Within PBEsol, AgCu3Au3In (space group P-6m2) (9 GPa) is found to have a calculated band gap of 0.00 eV.

α-CdP2 (+2% (100) biaxial strain, out-of-plane dimension fixed) was studied in HSE12, where its calculated band gap equals 2.37 eV. In experiments on unstrained CdP2 (P43212), the band gap is 2.06 eV (single crystal, 300 K).

VWSiC3 (space group P3m1) was studied in SCAN, where its calculated band gap equals 0.00 eV.

Pb4ZnSe2Te3 (space group I4mm) was studied in r2SCAN, where its calculated band gap equals 0.27 eV.

HgCd3Zn4Te8 (space group R3m) ([0001], [1-100] shear strain component = +3.6%) was studied in GLLB-SC, where its calculated band gap equals 0.94 eV.

cubic CsCdCl3 was studied in HSE06+D3(BJ), where its calculated band gap equals 3.14 eV. Experimentally, CsCdCl3 (P63/mmc) has an optical gap of 4.75 eV (optical absorption).

Mn2SnGe (space group I4mm) was studied in r2SCAN+SOC, where its calculated band gap equals 0.00 eV.

Within HSEsol, In2PSb (space group P-4m2) (1.5 GPa) is found to have a calculated band gap of 0.00 eV.